formula & space group & theory & result & measured \\
\hline
Na$_8$Cd$_3$S$_7$ & Cm & DFT (r2SCAN) & magnetic moment per atom 0.00 μB/atom & - \\
CsPbAs & Pmn2$_1$ & r²SCAN+rVV10 & V/N 37.4 Å³ per atom & - \\
Al7Se10 & R32 & hybrid DFT (HSE06) & V/N 26.2 Å³ per atom & - \\
double perovskite Ba$_2$CaMoO$_6$ & - & r²SCAN+rVV10 & V/N 14.6 Å³ per atom & volume 14.71 Å³/atom (diffraction) \\